Computed values

MgIr₂PtGaGe [Pnma] / DFT-r2SCAN / formation energy: -0.4 eV/atom
W₅Re₂C₇ [Amm2] / DFT-PBEsol / density: 16.09 g/cm^3 / ΔE vs. competing phases: 22 meV atom⁻¹ / density of states at the Fermi level: 0.19 per eV per atom
Bi₂O₃ [P2/c], orbitals: Bi O / r2SCAN+D4 / theoretical electronic band gap of an unsupported layer: 3.51 eV
NbAs [P6̄m2] / DFT-r2SCAN / cell volume per atom: 18 Å^3/atom [lab value: NbAs (I41md): volume 17.39 Å³/atom (diffraction)]
Zr₁₀ON₁₀ [R3m] / DFT-PBEsol / formation energy: -2.0 eV/atom
tetragonal perovskite SrSnO₃ / DFT-r2SCAN / cell volume per atom: 13 Å^3/atom [lab value: SrSnO3 (Pnma): volume 13.13 Å³/atom (diffraction)]
CaSn(BO3)2 [R-3], neutral O vacancy / DFT-r2SCAN / change in total cell magnetization due to one vacancy: 0.00 Bohr magnetons
Pt₈Cu [I4/mmm] / DFT-r2SCAN / modulus of rigidity: 79 GPa / modulus of elasticity in tension: 216 GPa